## cubic perovskite MnTlF3, under uniaxial strain of +2.25% in the [001] direction
DFT (PBE) results
volume: 16 Å³/atom

## In2PAs [Cm], +1.6% biaxial strain in the (001) plane
DFT (PBEsol) results
energy relative to the unstrained cell: 5.033 meV/atom
mean in-plane stress, positive in tension: 1.886 GPa

## ScSi2NbO8 [#119], biaxially strained by -3.6% in the (110) plane
HSE06 hybrid DFT results
computed smallest direct gap: 4.680 eV

## anti-Ruddlesden-Popper Ca4Sb2O [I4/mmm], +1.6% biaxial strain in the (001) plane, other dimensions held
DFT (PBEsol) results
remark: without LO-TO splitting
top optical phonon: 310 cm-1

## Ta2O5 [Pmmn], -1.5% uniaxial strain along [010]
PET-OMAD-S (machine-learned potential) results
volume: 14 Å³/atom
experiment: unstrained Ta2O5 (Pmmm): volume 12.73 Å³/atom (diffraction)

## half-Heusler BiPtY, under uniaxial strain of +0.8% in the [001] direction
DFT (PBEsol) results
energy relative to the unstrained cell: 0.543 meV/atom
uniaxial stress, positive in tension: 0.914 GPa

## Sn2CuCo [#164], (11-20) plane strained biaxially by -2.4%, remaining dimensions unchanged
PET-OMat-S (machine-learned potential) results
energy relative to the unstrained cell: 14.83 meV/atom
mean in-plane stress, positive in tension: -5.788 GPa

## MoVTaO8 [#8]
r²SCAN+rVV10 results
mean electron mass: 1.24 m_e

## Ta2ScLaO8 [#8]
MACE-MPA-0 (machine-learned potential) results
remark: without LO-TO splitting
top optical phonon: 876 cm-1

## MnSe [#166], external pressure of 2 GPa
DFT (PBE) results
highest zone-centre vibration of the computed cell: 174.0 cm⁻¹
largest spin moment on one atom: 4.121 μB

## VNa3P2Cl2 [#42]
DFT (PBE) results
hole mass (harmonic mean over directions): 1.172 m_e

## AlNi [#12], biaxially strained by +2% in the (010) plane
r2SCAN meta-GGA results
remark: doubtful: the average over energy may be far from the value at the Fermi level itself, and can even change the other way
density of states within about 0.2 eV of the Fermi level: 0.497 states/eV per atom